DFT results

| crystal | space group | system | observed | functional | remark | result |
|---|---|---|---|---|---|---|
| ordered Hg$_{0.5}$Zn$_{0.5}$S | P3m1 | - | - | PBEsol | - | bulk modulus K 66 GPa |
| ordered Sn$_{0.25}$Si$_{0.75}$O$_2$ | C2 | neutral missing Si atom (v$_{\mathrm{Si}}$) (site 2 of 2), 24-atom supercell | - | PBEsol | - | mean radial shift ⟨Δr⟩ of the defect's first neighbours (negative if inward) -0.222 angstrom; largest displacement of a host atom 0.585 angstrom |
| MgAg$_2$ | - | thin film exposing the (001) face, approximately 10 Å in thickness, {0001}-oriented in the parent hexagonal frame, mercury in place of the outermost silver | - | r2SCAN+D3(BJ) | - | theoretical band gap 0.00 eV |
| (10$\bar{1}$0) ZrSiC$_2$ surface | P6$_3$mc | t$_{film}$ = 8.5 Å | - | PBE | - | E$_{vac}$ − E$_{CBM}$ 2.89 eV |
| (100) CaAg surface | Cmcm | t$_{film}$ = 6.1 Å | - | PBE | - | surface energy γ 0.67 J m⁻² |
| In$_2$Al$_2$S$_5$O | C2 | - | - | PBEsol | - | theoretical minimum direct band gap 0.734 eV |
| (11$\bar{2}$0) TaHgS$_2$ surface | R$\bar{3}$m | t$_{film}$ = 8.3 Å | - | PBEsol | - | workfunction 4.72 eV |
| GeSb$_2$Se$_4$ | R3m | substitutional Al on the Ge site (Al$_{\mathrm{Ge}}$), 1-in-4 replacement | - | rVV10 | - | cell parameter a 4.099 angstrom; c-axis length 39.74 angstrom; mean distance between the dopant and its 3 nearest neighbours 2.403 angstrom; relative variation of the volume per atom 1.186 % |
| ordered Mg$_2$Sn$_{0.5}$Si$_{0.5}$O$_4$ | F$\bar{4}$3m | neutral missing Mg atom (v$_{\mathrm{Mg}}$), 28-atom supercell | - | r2SCAN | - | total spin moment m$_s$ of the cell 2 μB; maximum atom-resolved spin moment 0.455 μB |
| (010) polar orthorhombic zirconium oxide surface | - | t$_{film}$ = 15.3 Å | - | HSE06@PBE | - | ionization potential 8.19 eV |
| SnCuO2 | P4mm | - | - | LDA | doubtful: it relaxed to a cell whose proportions differ from the given one's by over 8% | mean atomic volume 13.6 Å³/atom |
| ThCr2Si2-type LaNi$_2$As$_2$ | - | - | c = 9.93 Å (tetragonal ThCr2Si2-type, diffraction) | r2SCAN | - | cell parameter a 4.122 angstrom; c-axis length 10.15 angstrom; calculated density 7.817 g/cc; avg. NN distance r$_{NN}$ 2.534 angstrom; minimum atomic pair distance r$_{min}$ 2.360 angstrom |
| ordered Na$_{0.5}$Li$_{0.5}$NbBr$_6$ | Pc | ultrathin sheet, 2 ML | - | PBE+D3(BJ) | - | cleaving energy 0.27 J m⁻² |
| Co4Cu3 | P3m1 | - | - | optB86b-vdW | doubtful: it includes the strain energy of another functional's geometry | ΔH$_f$ 0.08 eV per atom |
| CaPbTi$_2$O$_5$S | Amm2 | - | - | r2SCAN+rVV10 | doubtful | hole effective mass (harmonic mean over directions) 0.933 m_0 |
| MnFe | - | thin film exposing the (101) face, ≈8-Å-thick layer, film plane {111} in the underlying cubic frame, outermost Mn exchanged for Pt | - | PW91 | doubtful | spin polarization near the Fermi level -5.54 %; maximum atom-resolved spin moment 1.659 μB |